{"formula": "ordered SnSe0.5S0.5", "sg": "Pmc21, No. 26", "xc": "vdW-DF", "volume [Å³ per atom]": 30.7}
{"formula": "ordered Sn0.5Si0.5O2", "sg": "Cmmm, No. 65", "case": "[100]–[001] shear strain: +5.4%", "xc": "DFT (PBE)", "remark": "without LO-TO splitting", "highest-frequency Γ mode without LO–TO splitting [cm⁻¹]": 807}
{"formula": "karrooite (MgTi2O5)", "sg": "Cmcm", "xc": "SevenNet-0+D3(BJ) (machine-learned potential)", "ΔHf [eV per atom]": -3.07, "measured": "formation enthalpy -2509 kJ/mol (298 K, NIST-JANAF thermochemical tables)"}
{"formula": "AlIn6P4As3", "sg": "R3m, No. 160", "case": "[0001] axis strained uniaxially by +1%", "xc": "GFN1-xTB (tight binding)", "total energy per atom referenced to zero strain [meV/atom]": 0.648, "tension-positive uniaxial stress [GPa]": 0.791}
{"formula": "TiHfGeSi3", "sg": "C2, No. 5", "case": "ε_biax = +2.4% in the (001) plane", "xc": "PW91", "density of states within about 0.2 eV of the Fermi energy [states/eV per atom]": 0.352}
{"formula": "HgSTe4", "sg": "Pmmn, No. 59", "case": "under 6 GPa pressure", "xc": "PET-MAD-S 1.6 (machine-learned potential)", "volume [Å³ per atom]": 26.3}
{"formula": "Ta2O5", "sg": "Pmmn, No. 59", "xc": "DFT-LDA", "remark": "doubtful: it includes the strain energy of another functional's geometry", "energy relative to the Cm phase [meV/atom]": -17.89}
{"formula": "TiNi2O4", "sg": "Fd-3m, No. 227", "xc": "r2SCAN meta-GGA", "electron effective mass m* [mₑ]": 2.20}
{"formula": "InAl2GaPAs3", "sg": "Pm", "case": "+1.5% biaxial strain in the (001) plane", "xc": "GW (G0W0@PBE)", "calculated min. direct gap [eV]": 1.711}
{"formula": "ordered In0.5Ga0.5Se", "case": "two-dimensional (2D) nanosheet", "xc": "PW91", "electron effective mass m* [mₑ]": 0.17}
{"formula": "Ga3Al3As5Sb", "sg": "P3m1", "xc": "DFT-LDA", "ΔHf [eV per atom]": -0.36}
{"formula": "Ge5HfN8", "sg": "R-3m", "xc": "SevenNet-l3i5+D3(BJ) (machine-learned potential)", "volume [Å³ per atom]": 10.6}
{"formula": "BiSbTe3", "case": "two-dimensional (2D) nanosheet", "xc": "PBE0@PBE", "remark": "doubtful: the step to a band edge, which was taken from another method's bands, may not hold here", "ionisation energy [eV]": 5.56}
{"formula": "LiInO", "sg": "P4/mmm, No. 123", "case": "ε_biax = +1.6% in the (110) plane", "xc": "PET-MAD-S 1.6 (machine-learned potential)", "remark": "without LO-TO splitting", "highest-frequency Γ mode without LO–TO splitting [cm⁻¹]": 365}
{"formula": "CuPt-ordered In2AsSb", "sg": "R3m", "xc": "PBE+D3", "calculated band gap [eV]": 0.00, "measured": "InAs0.50Sb0.50 (alloy, zinc blende, F-43m): band gap 0.11 eV (film, 5 K, magneto-infrared transmission)"}
{"formula": "ordered AlSe0.5S0.5", "sg": "R3m, No. 160", "xc": "DFT-LDA", "remark": "without LO-TO splitting", "highest-frequency Γ mode without LO–TO splitting [cm⁻¹]": 474}
{"formula": "YCI", "case": "two-dimensional (2D) nanosheet, uniaxial Δa/a0 = +1.5%, with a the shortest lattice vector", "xc": "DFT-LDA", "WF [eV]": 4.69}
{"formula": "CrMoC2", "sg": "P-3m1, No. 164", "xc": "DFT (PBE)", "ΔHf [eV per atom]": 0.02}
{"formula": "8H-SiC", "sg": "P63mc, No. 186", "case": "ε_biax = +2% in the (0001) plane", "xc": "DFT (PBEsol)", "volume [Å³ per atom]": 10.7, "measured": "unstrained SiC (8-layer polytype, P63mc): volume 10.34 Å³/atom (diffraction)"}
{"formula": "TiHf2GeO8", "sg": "P2/m, No. 10", "xc": "DFT (PBEsol)", "calculated density [g/cm3]": 7.527, "average nearest-neighbor distance [Å]": 1.957, "cell length a [Å]": 4.665, "unit-cell parameter b [Å]": 3.069, "unit cell dimension c [Å]": 9.333, "β angle of the conventional unit cell [°]": 90.86}
{"formula": "InAl2Sc3N6", "sg": "C2/m, No. 12", "case": "ε_biax = +1.5% in the (001) plane", "xc": "SevenNet-0 (machine-learned potential)", "volume [Å³ per atom]": 11.1}
{"formula": "Ru4Mn3NaO12", "sg": "Im-3, No. 204", "xc": "PBE+U", "ΔHf [eV per atom]": -1.67}
{"formula": "Au2Na4SbAs", "sg": "Amm2, No. 38", "case": "ε_biax = +1.5% in the (100) plane", "xc": "GLLB-SC", "remark": "doubtful", "electron effective mass m* [mₑ]": 0.24}
{"formula": "monoclinic ZrO2", "sg": "P21/c, No. 14", "case": "ε_biax = -1.5% in the (010) plane", "xc": "DFT-LDA", "volume [Å³ per atom]": 11.0, "measured": "unstrained ZrO2 (P21/c): volume 11.73 Å³/atom (298 K, diffraction)"}